Computed values

DFT-PBE run on corundum-type diindium trisulfide finished: lattice constant a = 6.650 Å, lattice constant c = 17.86 Å; vs expt.: a = 6.561, c = 17.57 Å (diffraction)